{"formula": "GeSiN2O", "sg": "Cm", "case": "-3% uniaxial strain along [100], other dimensions held", "xc": "PBE+D3", "calculated band gap [eV]": 3.5}
{"formula": "NbReS4", "sg": "R3m", "case": "at 1.5 GPa", "xc": "PBE", "calculated band gap [eV]": 0.0, "lab value": "NbReS4 (alloy, P-6m2): optical gap 1.03 eV (1 layer, FTIR absorption onset)"}
{"formula": "Pt4SiGe3", "sg": "Pm", "case": "+3% biaxial strain in the (100) plane", "xc": "LDA+SOC", "calculated band gap [eV]": 0.0}
{"formula": "cubic calcium titanium oxide", "sg": "Pm-3m", "case": "at 1.5 GPa", "xc": "GW (G₀W₀@PBE)", "calculated band gap [eV]": 3.4, "lab value": "CaTiO3 (orthorhombic, Pnma) at ambient pressure: band gap 3.6 eV"}
{"formula": "MnCoW2O8", "sg": "P2", "case": "-2.25% uniaxial strain along [001]", "xc": "PBEsol", "calculated band gap [eV]": 0.0}
{"formula": "rock-salt gallium(III) nitride", "sg": "Fm-3m", "xc": "PW91", "calculated band gap [eV]": 0.6, "lab value": "GaN (wurtzite, P63mc): band gap 3.42 eV"}
{"formula": "hexagonal InGaO3", "case": "at 3 GPa", "xc": "HSE06@PBE", "calculated band gap [eV]": 3.3, "lab value": "InGaO3 (β-Ga2O3 type, C2/m) at ambient pressure: band gap 3.3 eV (approximate)"}
{"formula": "FeCoMn2", "sg": "F-43m", "xc": "r2SCAN", "calculated band gap [eV]": 0.0}
{"formula": "Li2CuMn3O8", "sg": "R-3m", "xc": "RPBE", "calculated band gap [eV]": 0.0}
{"formula": "InGaAl2P4", "sg": "Pm", "case": "Pm order with 62% unlike pairs", "xc": "HSE06@PBE", "calculated band gap [eV]": 2.0}
{"formula": "antimony(III) telluride", "case": "nanosheet, +1.6% uniaxial strain along a shortest lattice vector", "xc": "HSE06@PBE", "calculated band gap [eV]": 1.0}
{"formula": "Sc6YN7", "sg": "R-3m", "xc": "PBE", "calculated band gap [eV]": 0.0}
{"formula": "HfSn2GeO8", "sg": "Pmmm", "case": "+1.6% biaxial strain in the (100) plane, other dimensions held", "xc": "PBEsol", "calculated band gap [eV]": 0.9}
{"formula": "Ba2ZrPbO6", "sg": "Fm-3m", "xc": "PBE", "calculated band gap [eV]": 2.0}
{"formula": "HfTi3O8", "sg": "Immm", "case": "+1.5% uniaxial strain along [010]", "xc": "HSE06", "calculated band gap [eV]": 3.5}
{"formula": "ZrTiSe4", "sg": "P2/m", "case": "+1% biaxial strain in the (100) plane", "xc": "PBE+D3(BJ)", "calculated band gap [eV]": 0.0}